First-principles data

tantalum pentachloride in C2/m by optB88-vdW → calculated energy band gap 2.63 eV
forsterite (magnesium orthosilicate) by LDA → single-crystal elastic constant C33 338 GPa, single-crystal elastic constant C44 82.8 GPa, single-crystal elastic constant C66 70.4 GPa
Os in P63/mmc by revPBE+D3 → single-crystal elastic constant C33 896 GPa, single-crystal elastic constant C44 279 GPa, single-crystal elastic constant C66 281 GPa; vs experiment: C33 = 819.9 GPa (single crystal, 300 K), C44 = 259.2 GPa (single crystal, 300 K), C66 = 268 GPa (single crystal)
α-TeO2 in P41212, on the r2SCAN+rVV10 structure by r²SCAN → ε_inf 5.18; vs experiment: electronic permittivity = 5.38 (alpha, tetragonal paratellurite, single crystal, along c, 300 K, FT-IR reflectance)
HfRh3 in Pm-3m by SCAN → magnetic moment 0.00 Bohr magnetons per atom
Heusler Pd2HfGa by PBE0 → mean atomic volume 16.3 Å³/atom
DyFeO3 orthoferrite by r2SCAN+rVV10 → mean atomic volume 11.1 Å³/atom; vs experiment: volume = 11.31 Å³/atom (293 K, diffraction)
NaSc(SeO3)2 in Pnma by r²SCAN → cohesion energy 4.58 eV atom⁻¹
MnAl2O4 spinel in Fd-3m by SCAN → compression modulus 202 GPa; vs experiment: bulk modulus = 200 GPa (single crystal, Brillouin scattering)
rock-salt europium selenide by GGA-PBE → formation energy per atom -2.04 eV atom⁻¹; vs experiment: formation enthalpy = -392.5 kJ/mol
C54-titanium disilicide by r²SCAN → formation energy per atom -0.52 eV atom⁻¹; vs experiment: formation enthalpy = -42.9 kcal/mol (298 K)
Sr2CaWO6 in P21/c, on the r2SCAN structure by DD-r2SCANH with spin-orbit coupling → calculated minimum direct band gap 5.69 eV; vs experiment: band gap = 3.51 eV (double perovskite, powder, optical gap quoted from earlier work)
anatase (titanium dioxide) by HSEsol (remark: the highest of several in any direction) → LO(Γ) frequency 901 cm⁻¹
cubic strontium titanate in Pm-3m by rVV10 (remark: the highest polar mode's) → frequency of the q = 0 transverse optical mode 521 cm⁻¹
Cr2O3 in R-3c by PBE+D3 → mean atomic volume 9.6 Å³/atom; vs experiment: volume = 9.64 Å³/atom (diffraction)
tin selenohypodiphosphate in P21/c by HSE06+D3 → calculated energy band gap 1.50 eV; vs experiment: band gap = 1.73 eV (single crystal)
CaZn2N2 in P-3m1 by rVV10 → length of lattice vector a 3.486 Å, cell length c 6.071 Å; vs experiment: a = 3.464, c = 6.01 Å (powder X-ray diffraction)
cotunnite-type barium hydride by B3LYP → length of lattice vector a 6.936 Å, b-axis length 4.172 Å, cell length c 7.952 Å; vs experiment: a = 6.81, b = 4.168, c = 7.87 Å (powder X-ray diffraction, on the paper's own axes)
Rb3Sb2Br9 in P-3m1 by rVV10 → calculated energy band gap 1.72 eV; vs experiment: optical gap = 2.48 eV
cubic silver molybdate by LDA → static relative permittivity 10.5; vs experiment: static permittivity = 8.08 (ceramic, microwave frequency, sintered at 450 °C)
tetragonal zircon bismuth vanadate by PBE0 → length of lattice vector a 7.310 Å, cell length c 6.410 Å; vs experiment: a = 7.303, c = 6.458 Å (dreyerite, zircon type)
NaYTe4O10 in P42/nbc by r2SCANh → formation energy per atom -1.68 eV atom⁻¹
Mg2Pb in Fm-3m by r2SCANh → length of lattice vector a 6.809 Å; vs experiment: a = 6.815 Å
delafossite copper gallium oxide by HSE06+D3 → highest zone-centre mode frequency (LO/TO splitting included) 787 cm⁻¹
3R-copper aluminum oxide by HSE → formation energy per atom -2.19 eV atom⁻¹
C-type yttrium oxide by HSE → compression modulus 149 GPa; vs experiment: bulk modulus = 145 GPa
ZrGeO4 in I41/a by PBE0 → calculated energy band gap 6.59 eV
D03 triiron aluminide by OFR2 → length of lattice vector a 5.687 Å; vs experiment: a = 5.812 Å (cubic)
LaPt in Cmcm by HSE → formation energy per atom -1.27 eV atom⁻¹; vs experiment: formation enthalpy = -199 kJ/mol (298 K, high temperature calorimetry)
alpha-cobalt in P63/mmc by MS2 → spin moment per Co atom 0.79 μ_B; vs experiment: ordered moment = 1.72 μB (for Co, 0 K, neutron diffraction)
cementite (iron carbide) in Pnma by optB86b-vdW → single-crystal elastic constant C33 294 GPa, single-crystal elastic constant C44 19.7 GPa, single-crystal elastic constant C66 138 GPa
CuAl2-type iron digermanide by LAK (remark: in its own antiferromagnetic order) → magnetic moment 0.00 Bohr magnetons per atom